crystal  symmetry  case  method  mean atomic volume [Å^3/atom]  lab value
Ge₂Si₇Sn₃  P3m1, No. 156  (112̄0) biaxial strain, ε = -1%  PBEsol  23  -
AgNiRhW  P4mm, No. 99  -  PBEsol  14  -
Hg₂MgSe₃  Cc, No. 9  -  SevenNet-0 (machine-learned potential)  30  -
Ge₃SeTe₂  I4/mmm, No. 139  -  r2SCAN  25  -
PbHfS3  R3c  -  r2SCAN  24  PbHfS3 (Pnma): volume = 23.40 Å³/atom (diffraction)
B2 PtTi  Pm-3m  at 16 GPa  SevenNet-l3i5 (machine-learned potential)  15  PtTi (Pm-3m) at ambient pressure: volume = 16.26 Å³/atom (diffraction)
AuCu₂La  Amm2, No. 38  -  BLYP  20  -
VHfS4  I-4  spins alternating (101) planes  PBEsol  24  -